According to SevenNet-0 (machine-learned potential), GaAlCdS₄ (#3) (-1% strain applied along the [100] axis) has a strain energy Es of 0.250 meV atom⁻¹ and a uniaxial stress σ (positive in tension) of -0.337 GPa. At the DFT (PBE) level, GaTi₆BSb (#174) shows an E_form of -0.5 eV atom⁻¹. At the r2SCAN meta-GGA level, VHf₃N₄ (#221) (remark: doubtful) shows a calculated E_gap of 0.0 eV. At the DFT (PBEsol) level, CuAu₇ (#12) (ε_biax = +1% in the (100) plane) shows a distance from Au to its farthest first-shell neighbor of 2.950 Å and a strain along the (100) plane normal of -1.232 %. According to r2SCAN meta-GGA, CeSrO₃ (#156) has an elastic modulus C13 of 71.24 GPa, an elastic modulus C33 of 126.8 GPa, an elastic modulus C44 of 58.92 GPa, a νH of 0.364, an isotropic aggregate VP of 5.105 km/s and a polycrystalline transverse sound velocity of 2.359 km/s. According to PBEsol+D3, ordered CdS₀.₅Se₀.₅ (#115) (+2% strain applied along the [100] axis) (remark: without LO-TO splitting) has a highest Γ-point phonon frequency of 271 cm-1. At the DFT (PBEsol) level, a freestanding sheet of ordered InSe₀.₅S₀.₅ shows an E_form of -0.5 eV atom⁻¹. At the LAK level, TiHfAl₄O₁₀ (#38) (ε_biax = +1.2% in the (001) plane) shows a CBM effective mass of 4.01 mₑ. According to PW91, TiIrPd2Si4 (Pm) has an electronic density of states near the Fermi level (within about 0.2 eV) of 0.297 states/eV per atom. According to PET-OMat-S (machine-learned potential), SbFeO3 (R3c) (remark: not the ground state) has an elastic modulus C44 of 11.70 GPa, a νH of 0.327, an isotropic aggregate VP of 3.893 km/s, a polycrystalline transverse sound velocity of 1.974 km/s and a Debye characteristic temperature from elastic data of 275.4 K. According to DFT (PBE), AlNiFeAg (#216) has an avg. Fermi velocity vF of 3.683 10⁵ m/s and a maximum site-projected spin moment of 2.920 μ_B. At the r2SCAN+rVV10 level, cubic AlLaO₃ (ε_biax = +1.6% in the (001) plane) (remark: doubtful) shows a hole conductivity effective mass (directional harmonic mean) of 0.907 mₑ. At the PET-MAD-S 1.6 (machine-learned potential) level, AlInO₃ (#194) shows a bulk modulus K of 203 GPa. According to RPBE, V₂NbHfO₈ (#12) (ε_biax = +2.4% in the (100) plane) has a net magnetization of 0.2 μB per atom. According to DFT (PBEsol), Pt₂CoMn (#47) (-3.6% strain applied along the [100] axis) has a net magnetization of 0.0 μB per atom. According to AM05, TiSiC₂ (#186) has a calculated E_gap of 1.0 eV. According to EAM (force field), TiTa3Mo4 (Cmm2) (-0.5% biaxial strain in the (010) plane) has a strain energy Es of 0.918 meV atom⁻¹ and a mean in-plane stress σ∥ (positive = tensile) of -1.788 GPa. According to DFT (PBEsol), ordered In₀.₅Al₀.₅P (#115) (-1% strain applied along the [001] axis) has an average lateral strain of 0.350 %. According to PET-MAD-S 1.6 (machine-learned potential), PbHgTe2 (R-3m) has an E_form of -0.3 eV atom⁻¹. At the HSE06@PBE level, InGaAl8As10 (Cm) (+2% biaxial strain in the (100) plane, other dimensions held) shows a calculated minimum direct band gap of 1.581 eV. According to MACE-MPA-0 (machine-learned potential), AlCuNiPt (#99) has a lowest q = 0 optical phonon frequency ν_opt (minus sign if imaginary) of 132.6 cm-1. At the r2SCAN meta-GGA level, rock-salt KI shows a volume of 44 Å3/atom. Experimentally, KI (Fm-3m) has a volume of 44.09 Å³/atom (diffraction). At the HSE06@PBE level, a freestanding sheet of WPCl (biaxial in-plane strain ε = +2%) (remark: doubtful) shows an ionization potential (IP) of 6.5 eV. At the vdW-DF-C09 level, AgCoMn₂Sb₂ (#160) (remark: doubtful: it includes the strain energy of another functional's geometry) shows an E_form of 0.3 eV atom⁻¹.